DFT results

| formula | space group | case | theory | remark | result | experimental value |
|---|---|---|---|---|---|---|
| ordered ReAs1.5P2.5 | P1 | - | r2SCAN | - | lowest zone-centre optic mode frequency (negative when imaginary) 115.2 1/cm | - |
| LiTaOsSi | F-43m | - | LDA | - | conduction-band effective mass 0.31 m_0 | - |
| ScAlPAs | R3m | (11-20) biaxial strain, ε = +1% | MS-B86bl | - | elastic strain energy 1.500 meV atom⁻¹; average in-plane stress (tensile positive) 1.140 GPa | - |
| Ti4TaCo3 | P4/mmm | +0.8% [110] uniaxial strain | r2SCAN+rVV10 | - | calculated band gap Eg 0.00 eV | - |
| ordered In0.8Al0.2Sb | I-4 | - | r2SCAN | - | cell parameter a 10.23 Å; c 6.477 Å; density ρ 5.359 g cm⁻³; average nearest-neighbour interatomic distance 2.756 Å; mean interatomic distance between antimony and its 4 nearest neighbouring atoms 2.805 Å | - |
| In3SbTe2 | I4/mmm | - | r2SCAN | - | lowest zone-centre optic mode frequency (negative when imaginary) 30.43 1/cm | - |
| NaH2N | P-421m | -1.5% biaxial strain in the (001) plane | rVV10 | - | calculated band gap Eg 2.38 eV | - |
| LaAuSe2 | Pnnm | (010) biaxial strain, ε = -1.5% | r2SCAN | - | cell volume per atom 28.5 A^3/atom | - |
| Mg2HgZn2Te5 | R3m | +4.5% [0001]/[11-20] shear strain | HSE06 | - | calculated band gap Eg 1.42 eV | - |
| AgAuS2 | C2/m | - | rVV10 | - | enthalpy of formation -0.14 eV atom⁻¹ | - |
| YTa2Ni2 | I4/mmm | - | HSE06 | - | calculated band gap Eg 0.00 eV | - |
| CuGePAs | R3m | - | PET-OMat-S (machine-learned potential) | - | enthalpy of formation -0.01 eV atom⁻¹ | - |
| Hf3N | P6322 | - | vdW-DF-C09 | - | density of states within about 0.2 eV of the Fermi energy 0.433 states/eV per atom | - |
| AlScZr2 | Pmm2 | - | PBEsol | - | polycrystalline Poisson's ratio ν (Hill average) 0.307; polycrystalline longitudinal elastic wave velocity vl 5.171 km/s; S-wave velocity of the polycrystalline material 2.729 km/s; elastic Debye temperature θD 331.5 K | - |
| ZnPb4SSe4 | Imm2 | - | r2SCAN | - | density ρ 7.636 g cm⁻³; average nearest-neighbour interatomic distance 2.861 Å; cell parameter a 4.138 Å; lattice parameter b 6.057 Å; c 21.55 Å; average of the 4 shortest interatomic distances from the Pb site 2.998 Å | - |
| 4H-zinc(II) sulfide | - | -2.4% [11-20] uniaxial strain | AM05 | - | cell volume per atom 19.2 A^3/atom | unstrained ZnS (4-layer polytype, P63mc): volume = 19.81 Å³/atom (diffraction) |
| LaSc2In3 | P4/mmm | - | WC | - | cell volume per atom 24.1 A^3/atom | - |
| Mg2Zn3STe4 | R3m | biaxially strained by +1.5% in the (11-20) plane, cell otherwise fixed | HSE06 | - | calculated lowest direct bandgap 1.972 eV | - |
| Pt3Cu | I4/mmm | - | PBEsol | - | density of states within about 0.2 eV of the Fermi energy 1.238 states/eV per atom; average band velocity magnitude at EF 2.613 10⁵ m/s; free-carrier plasma energy averaged over all directions 4.941 eV; ωp (basal plane) 5.197 eV; ωp ∥ c 4.383 eV; product of resistivity and electron mean free path, averaged over directions 7.516 10⁻¹⁶ Ω m² | - |
| NbPt2S3Se3 | Cm | - | r2SCAN+D3(BJ) | - | density ρ 7.234 g cm⁻³; average nearest-neighbour interatomic distance 2.423 Å; cell parameter a 18.15 Å; lattice parameter b 3.547 Å; c 5.821 Å; lattice angle β of the conventional cell 91.33 ° | - |
| LiNbO3-type magnesium metasilicate | - | at a pressure of 1.5 GPa | rMS-RPBEl | - | cell volume per atom 8.6 A^3/atom | MgSiO3 (Pbca) at ambient pressure: volume = 10.42 Å³/atom (diffraction) |
| BaCaBiBr | R-3m | - | LDA | doubtful | conduction-band effective mass 0.22 m_0 | - |
| paramontroseite VO2 | Pnma | +3.6% shear strain between [001] and [100] | PET-OMat-S (machine-learned potential) | doubtful: it relaxed to a cell whose proportions differ from the given one's by over 8%; without LO-TO splitting | top zone-centre optical mode 784 1/cm | unstrained VO2 (low-temperature phase, P21/c): highest zone-centre phonon = 710 cm⁻¹ (infrared-active, E perpendicular to a_m, infrared spectroscopy) |
| CsK2RbAu2P2 | Pm | (001) biaxial strain, ε = +1% | r2SCAN+D3(BJ) | - | elastic strain energy 0.448 meV atom⁻¹; average in-plane stress (tensile positive) 0.236 GPa | - |